DFT results

| crystal | symmetry | system | expt. | method | remark | result |
|---|---|---|---|---|---|---|
| V2O3(SO4)2 | P21/c | - | - | r2SCAN meta-GGA | - | shear modulus of elasticity 24 GPa; Young's modulus 62 GPa |
| NbO-type ReN | - | - | - | r2SCAN meta-GGA | - | compression modulus 396 GPa |
| Cs2KHgInTeS3 | P21/c | (110) surface | - | r2SCAN meta-GGA | - | specific surface energy 0.17 J/m2 |
| B1 CdTe | - | - | CdTe (F-43m): volume 34.01 Å³/atom (diffraction) | r2SCAN+rVV10 | - | mean atomic volume 27.7 Å3/atom |
| BaMnO2(01-12) surface | P3121 | - | - | r2SCAN meta-GGA | on (01−12), next to Mn and O | final-state energy for H2 dissociation onto adjacent sites (r2SCAN) -0.54 eV |
| ScSe3 | Cmcm | - | - | rev-vdW-DF2 | - | magnetic moment per atom 0.00 Bohr magnetons per atom |
| CsYZnTe3 | Cmcm | - | density 5.229 g/cm³ (orthorhombic, 153 K, calculated from X-ray cell) | r2SCAN+rVV10 | - | mass density 5.21 g/cm^3; E_hull (compound itself excluded from the hull) -20 meV/atom; atomization energy per atom 3.70 eV atom⁻¹ |
| Zn2OH(OH) | Pmn21 | - | - | r2SCAN meta-GGA | - | compression modulus 52 GPa |
| SnSe5 | C2/m | - | - | r2SCAN+rVV10 | - | energy to create one selenium vacancy on a crystal facet 0.53 eV |
| TiTaC2(10-14) surface | R-3m | slab: large | - | BEEF-vdW, on RPBE's structures | - | BEEF-vdW hydrogen adsorption energy E_ads 0.15 eV |
| IrMo17S36 | Cm | - | - | HSE06+D3 | - | mean atomic volume 16.7 Å3/atom |
| Ba2CuRuO6 | P4/mmm | - | - | r2SCAN meta-GGA | - | E_f -1.85 eV atom⁻¹ |
| ordered Sn0.125Ge0.875 | P-43m | - | - | the study of doping limits (r2SCAN+rVV10, against HSE06's band edges) | - | n-type dopability limit below the conduction-band minimum (CBM) -0.76 eV |
| Mg4MnTaN6(132) surface | C2/m | - | - | r2SCAN meta-GGA | - | E_ads(Cl) from r2SCAN -1.52 eV |
| Pt2SnSi | P21/m | (102) surface | - | DFT (PBEsol) | perhaps lowered by a distortion | specific surface energy 1.02 J/m2 |
| HfZrTeSe3(001) surface | C2/m | - | - | r2SCAN meta-GGA | - | specific surface energy 0.04 J/m2 |
| 3R-NbS2(01-18) surface | - | - | - | r2SCAN+rVV10 | - | specific surface energy 0.67 J/m2 |
| CrB2O6 | P21 | - | - | r2SCAN+rVV10 | - | shear modulus of elasticity 41 GPa; Young's modulus 94 GPa |
| IrSnSb | F-43m | - | - | the RPA on formation and cohesion (on r2SCAN's orbitals) | from white Sn | formation energy E_f at the RPA level -0.28 eV atom⁻¹ |
| Ti2OsIr2Ge2 | I-42d | - | - | DD-RSH-CAM with spin-orbit coupling | - | calculated energy by which the lowest direct gap exceeds the band gap with the DD-RSH-CAM functional 0.00 eV |
| K6Pt2Au(HSO3)(SO3)3Cl4 | P1 | - | - | r2SCAN meta-GGA | - | mean atomic volume 18.9 Å3/atom |
| Ca3Ga2Te2O12 | I41/acd | (112) surface | - | r2SCAN meta-GGA | - | specific surface energy 1.16 J/m2 |
| Si5C4 | P-4m2 | - | - | r2SCAN meta-GGA | - | E_f -0.17 eV atom⁻¹ |
| LiCuO2 | C2/m | - | - | r2SCAN+U+rVV10 | - | compression modulus 97 GPa |
| Zr3O3N2(001) surface | C2/c | - | - | r2SCAN meta-GGA | - | specific surface energy 1.44 J/m2 |
| Sc25Te36 | C2/m | - | - | r2SCAN+rVV10 | - | mass density 5.31 g/cm^3; E_hull (compound itself excluded from the hull) 35 meV/atom; atomization energy per atom 4.62 eV atom⁻¹; density of states at the Fermi level 0.17 per eV per atom |
| BaTi3O7 | C2/m | - | - | r2SCAN meta-GGA | - | mean atomic volume 12.1 Å3/atom |
| SrCrO4 | Ia-3d | - | - | r2SCAN+rVV10 | - | magnetic moment per atom 0.00 Bohr magnetons per atom |
| La4Gd12Al16O47 | Pm | neutral vacancy on the Gd sublattice (V_Gd) | - | r2SCAN meta-GGA | - | change in net spin moment caused by a single vacancy 8 μ_B |
| CsRbNi18In16Sb4 | R3m | - | - | r2SCAN+rVV10 | - | mass density 7.89 g/cm^3; E_hull (compound itself excluded from the hull) 32 meV/atom; atomization energy per atom 3.83 eV atom⁻¹; density of states at the Fermi level 0.43 per eV per atom |
| InAlSi2Se4S2 | P1 | - | - | HSE06 hybrid DFT | - | calculated E_gap 3.26 eV |
| Mo6Re | C2/m | (001) surface, slab: large | - | r2SCAN meta-GGA | - | energy of adsorption of H2O (r²SCAN meta-GGA) -0.61 eV; energy of adsorption of NH3 (r²SCAN meta-GGA) -1.11 eV; r2SCAN adsorption energy difference (H2O minus NH3) 0.49 eV |